Computed values

DFT-LDA gives a (11$\bar{2}$0)-oriented surface of NiCu (P$\bar{6}$m2, #187) (6.2 Å thick film) a density of electronic states g(E) within roughly 0.2 eV on either side of the Fermi level of 1.238 states/eV per atom.
MACE-MPA-0 (machine-learned potential) gives a (11$\bar{2}$0)-oriented surface of NiAs-type CrSb (5.9 Å thick film) a surface formation energy of 0.99 J m⁻².
Experiment gives InSe (layered, R3m) an electron affinity of 4.45 eV (few layers). optB88-vdW predicts that a sheet of γ-InSe (R3m, #160) (3 layers thick) has an electron affinity of 4.95 eV.
HSE06@PBE predicts that a sheet of ordered WSe$_{0.5}$Te$_{1.5}$ (C2/m, #12) (2 layers thick) has an electron affinity of 3.50 eV.
PET-MAD-S 1.6 (machine-learned potential) predicts that SnCN$_2$H$_5$I$_2$Br (Pm, #6) (remark: doubtful: the cell and its end members may not have kept one structure) has a ΔH$_{mix}$ relative to SnCN$_2$H$_5$I$_3$ (Amm2) and SnCN$_2$H$_5$Br$_3$ (Amm2) of -3.479 meV atom⁻¹.
r2SCAN meta-GGA gives $\mathrm{Bi_{Se}}$ in ordered SnS$_{1.5}$Se$_{0.5}$ (P2/m, #10) (site fraction 1/4) (remark: doubtful: it includes the strain energy of another functional's geometry) an energy of substitution of 1.86 eV.
DFT (PBEsol) gives a neutral Ni-on-Co antisite in TiCoNiSi6 (P3m1) (36-atom cell, from the pure elements) a defect formation energy of 0.34 eV.
LDA+U gives a (11$\bar{2}$0)-oriented surface of 2H delafossite CuInO$_2$ (8.4 Å thick film) an IP of 5.16 eV.